an optimally tuned hybrid (PBE-based) predicts that B1 silver chloride has a tuned short-range exact-exchange admixture of 40.0 % and a spread of the WF selected for tuning of 0.75 Å². HSE06 with spin-orbit coupling predicts that BiInSe3 (space group R3m) has a HSE06 single-axis weight of the spin polarisation at the bottom of the conduction band of 50 %, a CBM spin splitting (HSE06) of 81 meV, a HSE06+SOC band gap of 0.96 eV, a spin splitting at the top of the valence band with the HSE06 hybrid functional of 104 meV, a HSE06 conduction-band-edge Rashba constant of 1.43 eV Å and an overall proportion of CBM spin polarization along one axis from HSE06 of 50 %. As measured, BiInSe3 (alloy, R-3m) has a band gap of 0.85 eV (film, optical).